Computed values

rutile HfO2, biaxially strained by +2.4% in the (001) plane
functional: PBE
remark: without LO-TO splitting
highest optical phonon frequency at Γ: 735 cm-1
experiment: unstrained HfO2 (P21/c): highest zone-centre phonon 773 cm⁻¹ (Raman scattering)

MgZn4CdO6 (P3m1, #156)
functional: r2SCAN
calculated Eg^dir: 0.741 eV

CrFeBr6, nanosheet, -0.8% in-plane biaxial strain
functional: PBEsol
remark: not the ground state
maximum site-projected spin moment: 3.754 μ_B
energy difference ΔE with respect to the unstrained lattice: 0.665 meV atom⁻¹
average in-plane stress (tensile positive): -0.278 N/m

ZnS (P3m1, #156)
functional: HSE06@PBE
calculated Eg^dir: 3.325 eV
experiment: ZnS (zincblende, F-43m): band gap 3.8 eV (direct)

SiWO5 (I4mm, #107), pressure: 5 GPa
functional: r2SCAN
calculated bandgap energy: 2.0 eV

ErZnPb (F-43m, #216), biaxially strained by +1.5% in the (001) plane
functional: LDA
remark: not the ground state
magnetization M: 0.7 μB per atom

CoNi2Cu2 (I4/mmm, #139)
functional: r2SCAN
average DOS within approximately ±0.2 eV of the Fermi level: 0.893 states/eV per atom
spin polarisation near the Fermi level: -67.93 %
maximum site-projected spin moment: 1.901 μ_B

MnCoPt3Ni3 (Pmm2, #25)
functional: PBE
E_f: -0.2 eV per atom

MgInAlO4 (R3m, #160), biaxially strained by -0.8% in the (0001) plane
functional: PBEsol
calculated bandgap energy: 2.6 eV

Si7C (P3m1, #156)
functional: PBEsol
E_f: 0.2 eV per atom

CoNiGeSi (P2_1, #4), +3.6% uniaxial strain parallel to [010]
functional: PBEsol
average DOS within approximately ±0.2 eV of the Fermi level: 0.499 states/eV per atom

Hf3WC4 (R-3m, #166), biaxially strained by +1.2% in the (11-20) plane
functional: PBE
average DOS within approximately ±0.2 eV of the Fermi level: 0.213 states/eV per atom
energy difference ΔE with respect to the unstrained lattice: 6.217 meV atom⁻¹
mean in-plane stress (negative in compression): 6.897 GPa

Cd4TeSeS2 (Cm)
functional: PBEsol
hole conductivity effective mass (directional harmonic mean): 0.181 m₀

ordered Si0.5Ge0.5 (P6_3/mmc, #194)
functional: LDA
mass per unit volume: 4.849 g cm⁻³
⟨dNN⟩: 2.584 Å
lattice constant a: 3.687 Å
unit cell dimension c: 5.861 Å
average distance from the Si site to its 6 nearest neighbors: 2.584 Å

CoNiB2 (P4/mmm)
functional: PBE
average DOS within approximately ±0.2 eV of the Fermi level: 0.491 states/eV per atom
mean Fermi velocity ⟨vF⟩: 3.361 10⁵ m/s

Ta2CS (Amm2, #38), biaxially strained by +2.4% in the (001) plane
functional: PBEsol
volume per atom: 15 Å³ per atom

RuCoNi3Al5 (Amm2, #38), -1.5% uniaxial strain parallel to [010]
functional: PBE
average DOS within approximately ±0.2 eV of the Fermi level: 0.464 states/eV per atom
spin polarisation near the Fermi level: -2.23 %
maximum site-projected spin moment: 0.650 μ_B
energy difference ΔE with respect to the unstrained lattice: 2.176 meV atom⁻¹
tension-positive uniaxial stress: -3.601 GPa

Au2AsPO8 (C2, #5)
functional: PBEsol+D3
hole conductivity effective mass (directional harmonic mean): 2.693 m₀

ordered Si0.5Ge0.25Sn0.25 (Pmm2, #25)
functional: PBEsol
volume per atom: 24 Å³ per atom

Li5NCl2 (R-3m, #166), -0.75% uniaxial strain parallel to [1-100]
functional: r2SCAN+D3(BJ)-ATM
energy difference ΔE with respect to the unstrained lattice: 0.204 meV atom⁻¹
tension-positive uniaxial stress: -0.665 GPa

HfIr2 (Fd-3m, #227)
functional: optB88-vdW
volume per atom: 17 Å³ per atom

PbGeSi2O8 (C2, #5)
functional: PBE
remark: doubtful: it includes the strain energy of another functional's geometry
E_f: -1.8 eV per atom

HfPtSe4 (P2/m, #10), pressure: 4 GPa
functional: rev-vdW-DF2
calculated bandgap energy: 0.0 eV

Heusler Rh2MnSn (Fm-3m, #225)
functional: TPSS
volume per atom: 15 Å³ per atom
experiment: volume 15.20 Å³/atom (diffraction)